BEEF-vdW predicts that CdSn5Te2S4 in C2/m, No. 12 (remark: doubtful: the gap is so narrow that the bands may be crossed or inverted) has a calculated band gap of 0.14 eV. HSE06@PBE predicts that KNaLa2Sn4O12 in I4/mmm, No. 139 has a calculated band gap of 3.25 eV. HSE06 gives K2SrCdBi2 in P-4m2, No. 115 a calculated band gap of 0.60 eV. r²SCAN+SOC gives a Mg3IrCu2(10-10) slab in P-3m1, No. 164 (7.6 Å film) a calculated band gap of 0.00 eV. LDA predicts that the (100) surface of SrIr2As2 in I4/mmm (6.1 Å film) has a calculated band gap of 0.00 eV. r²SCAN gives a SrLa5In4(110) slab in P4/mmm, No. 123 (11.0 Å film) a calculated band gap of 0.00 eV. HISS predicts that a CuP4(010) slab in P21/c, No. 14 (4.8 Å film) has a calculated band gap of 0.00 eV. HSE06 gives Mg6ZnInGa in P-62c, No. 190 a calculated band gap of 0.00 eV. r²SCAN gives a Ti6Co7(10-11) slab in R-3m, No. 166 (12.1 Å film) (remark: doubtful) a calculated band gap of 0.00 eV. WC predicts that Hf2NiSi3 in Fmmm, No. 69 has a calculated band gap of 0.00 eV. HSE06 gives Ca3Pd4Bi2 in C2/m, No. 12 a calculated band gap of 0.00 eV. HSEsol predicts that AuSn in Pnma, No. 62 has a calculated band gap of 0.00 eV. When AuSn (B8_1, P63/mmc) is measured, the band gap is 0 eV (a metal, no gap). HSE06 gives Sc4Sb3Te in Cmmm, No. 65 a calculated band gap of 0.00 eV. HSE06 predicts that Rh2PtAl4 in C2/m, No. 12 has a calculated band gap of 0.00 eV. HSE06 predicts that a MgSO4(100) slab in I41/amd, No. 141 (9.9 Å film) has a calculated band gap of 7.34 eV. HSE06 gives a ZrSi2(100) slab in Cmcm, No. 63 (3.7 Å film) a calculated band gap of 0.00 eV. Experimentally, bulk ZrSi2 (Cmcm) has a band gap of 0 eV (metallic, no gap). PBEsol gives a RuRhCoAl3(11-20) slab in P3m1, No. 156 (6.2 Å film) a calculated band gap of 0.00 eV. AM05 predicts that AgF2 in Pbcn, No. 60 has a calculated band gap of 0.00 eV. In the lab, AgF2 (alpha-AgF2, Pbca) shows a band gap of 2.2 eV (ceramic, spectroscopic ellipsometry). HSE12s predicts that a Hf2Ni3CuAl2(11-20) slab in P3m1, No. 156 (10.2 Å film) has a calculated band gap of 0.00 eV. SCC-DFTB (tight binding) gives Ag4Si in P-421c, No. 114 a calculated band gap of 0.00 eV. BLYP predicts that YScC3N6 in Cm, No. 8 has a calculated band gap of 1.96 eV. r²SCAN predicts that Rb2CoF6 in Fm-3m, No. 225 (remark: doubtful) has a calculated band gap of 0.96 eV. PBEsol predicts that the (100) surface of MgPbSe2 in C2/m (16.2 Å film) has a calculated band gap of 0.81 eV. optB86b-vdW gives the (101) surface of Ru2CoCuAl2 in P4/mmm (8.3 Å film) a calculated band gap of 0.00 eV. PBEsol predicts that the (11-20) surface of TiV2NiSi2 in R-3m (7.4 Å film) has a calculated band gap of 0.00 eV. PBEsol+D3(BJ) gives Cu2CdGeSTe3 in Cm, No. 8 a calculated band gap of 0.00 eV. HSE06 predicts that a (001)-cut slab of ReTe2 (about 13 Å thick) has a calculated band gap of 0.00 eV. r²SCAN+rVV10 gives a K2PbSn2Se4(010) slab in C2/m, No. 12 (8.3 Å film) a calculated band gap of 1.60 eV. HSE06 predicts that a (11-20)-cut slab of Ag3Al (about 9 Å thick) has a calculated band gap of 0.00 eV. r²SCAN predicts that HfZr2Fe7Co2 in C2, No. 5 has a calculated band gap of 0.00 eV. HSE06 predicts that chalcopyrite ZnSiAs2 in I-42d has a calculated band gap of 1.82 eV. In the lab, it shows a band gap of 1.74 eV (chalcopyrite, 298 K, pseudodirect). HSE06 predicts that the (100) surface of LiBaBi in P4/nmm (7.5 Å film) has a calculated band gap of 1.16 eV.